[HSE06] TaPd2 in Immm, #71, +2.4% (001) biaxial strain: average volume per atom = 16.0 Å^3/atom [expt.: unstrained TaPd2 (Immm): volume 15.36 Å³/atom (diffraction)]
[PET-MAD-S 1.6 (machine-learned potential)] Na3BiSb2Te6 in C2/m, #12: average volume per atom = 32.2 Å^3/atom
[r2SCAN] scheelite SrWO4, uniaxial [110] strain of -0.8%: average volume per atom = 14.6 Å^3/atom
[PET-MAD-S 1.6 (machine-learned potential)] CaMgS2 in R-3m, #166: average volume per atom = 20.3 Å^3/atom
[HSE06] Mg2PtZn in P63/mmc, #194: average volume per atom = 17.9 Å^3/atom
[PBEsol] RbNaZn2As2 in P-3m1, #164: average volume per atom = 24.3 Å^3/atom
[HSE06] TiCu3Al2 in P4/mmm, #123: average volume per atom = 13.6 Å^3/atom
[LDA] LiInTe2 in P-3m1, -1.5% uniaxial strain along [11-20]: average volume per atom = 25.1 Å^3/atom
[PET-OMat-S (machine-learned potential)] AuAsTe4 in C2/m, #12, P = 6 GPa: average volume per atom = 25.2 Å^3/atom
[MACE-MPA-0 (machine-learned potential)] Ga3AlSbAs3 in Amm2: average volume per atom = 25.1 Å^3/atom
[MACE-MPA-0 (machine-learned potential)] SnGe3 in P3m1, -3% uniaxial strain along [11-20]: average volume per atom = 25.9 Å^3/atom
[HISS] MgLuCu2 in Fm-3m: average volume per atom = 18.0 Å^3/atom
[r2SCAN] Mg2Sn4S5Se in Pmm2, #25: average volume per atom = 23.1 Å^3/atom
[PBEsol] MgSnSiO5 in Cc, #9: average volume per atom = 11.9 Å^3/atom
[HSEsol] Mg3La3AlGa2Si3 in C2, #5: average volume per atom = 23.0 Å^3/atom
[GAM] Ta4N3 in I4/mmm: average volume per atom = 11.9 Å^3/atom
[optB88-vdW] wurtzite ZnO in P63mc, -1% uniaxial strain along [1-100]: average volume per atom = 12.1 Å^3/atom [expt.: unstrained ZnO (P63mc): volume 11.90 Å³/atom (298 K, diffraction)]
[r2SCAN+D3(BJ)] BS in Fmm2, #42: average volume per atom = 13.8 Å^3/atom
[PET-OMat-S (machine-learned potential)] MnRe2FeB4 in Pm, #6: average volume per atom = 9.2 Å^3/atom
[MACE-MPA-0 (machine-learned potential)] rock-salt CdS, uniaxial [111] strain of -0.5%: average volume per atom = 20.8 Å^3/atom [expt.: unstrained CdS (F-43m): volume 24.81 Å³/atom (diffraction)]
[rigid-ion Morse (force field)] ZnGeO3 ilmenite, +3% (11-20) biaxial strain: average volume per atom = 10.1 Å^3/atom
[r2SCAN] Sr2AuP in R3m, #160: average volume per atom = 31.9 Å^3/atom
[PET-MAD-S 1.6 (machine-learned potential)] Ta3In in P4/mmm, #123, -2.4% (100) biaxial strain: average volume per atom = 18.3 Å^3/atom
[r2SCAN] VFe4AlSi2 in R-3m, #166: average volume per atom = 10.7 Å^3/atom
[HSEsol] Ge5SSe3Te in R3m, #160: average volume per atom = 22.5 Å^3/atom
[LAK] Li2SnSe3 in Imm2, #44: average volume per atom = 26.3 Å^3/atom [expt.: Li2SnSe3 (Cc): volume 25.08 Å³/atom (173 K, diffraction)]
[GFN1-xTB (tight binding)] NbTiMoS6 in P3m1 (remark: doubtful: it relaxed to a cell whose proportions differ from the given one's by over 8%): average volume per atom = 16.7 Å^3/atom
[PBEsol] La2S2Se in Immm, #71: average volume per atom = 32.2 Å^3/atom
[PBEsol] MgZn6O7 in R3m, #160: average volume per atom = 11.8 Å^3/atom
[r2SCAN] SrMgAg5 in I-4m2, #119: average volume per atom = 20.7 Å^3/atom
[PBEsol] Sr3VAsO8 in R3m, #160: average volume per atom = 13.8 Å^3/atom
[r2SCAN] TiSnO4 in I-4m2: average volume per atom = 12.7 Å^3/atom